- B$_3$PAsSb in P3m1, No. 156: sX-LDA theoretical minimum direct band gap 2.142 eV, harmonic mean of the directional hole effective masses 0.259 m₀
- Sr$_2$TlInBr$_5$Cl in P1, No. 1: r²SCAN+SOC theoretical minimum direct band gap 3.669 eV
- B$_4$N$_2$PAs in P3m1, No. 156, strained +1.5% in shear between [11$\bar{2}$0] and [0001]: HSE06 (remark: doubtful) theoretical minimum direct band gap 0.598 eV
- stannite Cu2ZnGeSe4 in I-42m: B3PW91 theoretical minimum direct band gap 1.108 eV; vs lab value: Cu2ZnGeSe4 (I-4): band gap = 1.38 eV (powder, diffuse reflectance)
- Cu2GeSSe2 in Cmc21: evGW0@r²SCAN theoretical minimum direct band gap 0.546 eV
- germanium dioxide in I4/m, No. 87: GW (G0W0@r²SCAN) theoretical minimum direct band gap 5.650 eV; vs lab value: GeO2 (rutile, P42/mnm): band gap = 4.68 eV
- AsPO$_4$ in Cmcm, No. 63: HSE06 theoretical minimum direct band gap 5.663 eV, harmonic mean of the directional hole effective masses 0.708 m₀
- Al$_3$B$_2$P$_3$As$_2$ in R3m, No. 160, under biaxial strain of +0.75% in the (0001) plane: HSE06 theoretical minimum direct band gap 1.314 eV, energy difference ΔE with respect to the unstrained lattice 1.290 meV per atom, half-trace of the in-plane stress tensor (compression negative) 1.538 GPa